[DFT (PBE)] InAl2NP2 (I-4m2): formation enthalpy = -0.46 eV per atom
[DFT (PBEsol)] InGaAl4N6 (Cm): formation enthalpy = -1.07 eV per atom
[DFT (PBEsol)] TiPdGe (P-62m): formation enthalpy = -0.75 eV per atom
[DFT (PBE)] AlNO4 (P3_121) (remark: doubtful: it includes the strain energy of another functional's geometry): formation enthalpy = -0.91 eV per atom
[rVV10] fluorite-type silica: formation enthalpy = -1.65 eV per atom; vs expt.: SiO2 (P3221): formation enthalpy = -910.6 kJ/mol (298.15 K, CODATA key value)
[DFT (PBE)] YMn2Ge2C (P4/mmm), FM: formation enthalpy = -0.37 eV per atom
[DFT (PBE)] Sc3Ga2N5 (I4/mmm): formation enthalpy = -1.11 eV per atom
[LAK] HfGeSi2O8 (P2) (remark: doubtful: it includes the strain energy of another functional's geometry): formation enthalpy = -2.70 eV per atom